First-principles data

Q: What does PBE0@PBE give for ordered In0.5Al0.5BN2 (space group No. 156)?
A: The theoretical bandgap is 2.78 eV.

Task: estimate the PBE result for Ba2O6SnTi (space group No. 38) (+1% [001] uniaxial strain).
Answer: V/N 14.1 Å³ per atom

Q: What does PBEsol give for S3W (space group No. 191)?
A: The a is 9.028 Å, the c-axis length is 4.636 Å, the ρ is 4.263 g cm⁻³, the mean nearest-neighbor separation is 2.323 Å and the d_min(W–any atom) is 2.318 Å.

Experimentally, CoZr (Pm-3m) has a volume of 16.09 Å³/atom (diffraction).
Q: What does PBE give for B2 CoZr?
A: The V/N is 16.3 Å³ per atom.

Task: estimate the PBE result for Al2Mg (space group No. 227) ((001) in-plane biaxial strain of +0.75%).
Answer: theoretical bandgap 0.00 eV

Q: What does PBEsol give for Ba2FeO6Sn (space group No. 225)?
A: The E_form is -2.11 eV/atom.

In experiments on unstrained GaN (P63mc), the volume is 11.52 Å³/atom (diffraction).
Task: estimate the optB88-vdW result for wurtzite GaN (space group P63mc) (-1.2% uniaxial strain along [1-100]).
Answer: V/N 11.8 Å³ per atom

Q: What does r2SCAN give for an isolated sheet of AsSbSeTe2 (remark: doubtful)?
A: The electron affinity is 4.92 eV.

Experimentally, unstrained CoO3Ti (ilmenite, R-3) has an ordered moment of 3.08 μB (for Co, 1.5 K, neutron powder diffraction).
Task: estimate the PBE result for ilmenite-type CoO3Ti (+3% (10-10) biaxial strain, out-of-plane dimension fixed).
Answer: largest atomic spin magnetic moment 2.479 Bohr magnetons, total energy per atom referenced to zero strain 20.71 meV per atom and average of the two in-plane principal stresses (tension taken as positive) 9.941 GPa

Task: estimate the PBEsol result for rutile O2V (space group No. 136) ((110) in-plane biaxial strain of +1.2%).
Answer: DOS within ~0.2 eV of EF 0.519 states/eV per atom, degree of spin polarisation around EF 91.26 %, largest atomic spin magnetic moment 0.832 Bohr magnetons and average of the two in-plane principal stresses (tension taken as positive) 7.078 GPa

Task: estimate the HSE06+D3(BJ)-ATM result for O6SnSr2Ti (space group No. 25) (under an applied pressure of 2.5 GPa).
Answer: theoretical lowest direct band-gap energy E_dir 4.330 eV

Task: estimate the PBE result for Zr2MnCoSe2 (space group R3m) (-2% biaxial strain in the (0001) plane).
Answer: total energy per atom referenced to zero strain 9.302 meV per atom and average of the two in-plane principal stresses (tension taken as positive) -4.443 GPa

Task: estimate the MACE-MPA-0+D3(BJ) (machine-learned potential) result for MgZn4S5 (space group R3m).
Answer: E_form -0.99 eV/atom

Q: What does PBE give for CaBi2O6 (space group P42/mnm)?
A: The V/N is 14.8 Å³ per atom.

Q: What does MACE-MPA-0 (machine-learned potential) give for CuPt-ordered GaP0.5As0.5?
A: The G_Hill is 40.27 GPa, the VRH Young's modulus is 102.4 GPa, the C11 is 134.7 GPa, the C12 is 48.31 GPa, the C13 is 41.31 GPa and the C33 is 139.6 GPa.

Task: estimate the r2SCAN+D3(BJ) result for IIn2P (space group No. 156) (under an applied pressure of 1.5 GPa).
Answer: DOS within ~0.4 eV of EF 0.181 states/eV per atom

Task: estimate the r2SCAN result for CoAl3 (space group P4/mmm) (+0.8% biaxial strain in the (001) plane).
Answer: strain component in the direction normal to (001) -0.822 %

Q: What does EAM (force field) give for Co2Fe3Ni (space group No. 65) ((001) in-plane biaxial strain of +2%) (remark: doubtful: it relaxed to a cell whose proportions differ from the given one's by over 8%)?
A: The V/N is 11.5 Å³ per atom.

Task: estimate the rev-vdW-DF2 result for CoGe2Mn2Ni (space group No. 187).
Answer: magnetic moment 0.95 Bohr magnetons per atom

Q: What does optB88-vdW give for Si5TaW3 (space group No. 8)?
A: The DOS within ~0.2 eV of EF is 0.374 states/eV per atom.

Q: What does EAM (force field) give for Ag2Pb (space group No. 225)?
A: The lowest optical phonon frequency at Γ (imaginary shown as negative) is 84.00 cm-1.

Q: What does GFN1-xTB (tight binding) give for In5GaN6 (space group R3)?
A: The lowest optical phonon frequency at Γ (imaginary shown as negative) is 70.03 cm-1.

Q: What does PBEsol give for La2ScV (space group Pmm2) (remark: doubtful)?
A: The E_form is 0.47 eV/atom.

Q: What does HSE06@PBE give for HfIn2MgO6 (space group No. 164) (+1.5% [11-20] uniaxial strain)?
A: The theoretical lowest direct band-gap energy E_dir is 2.978 eV.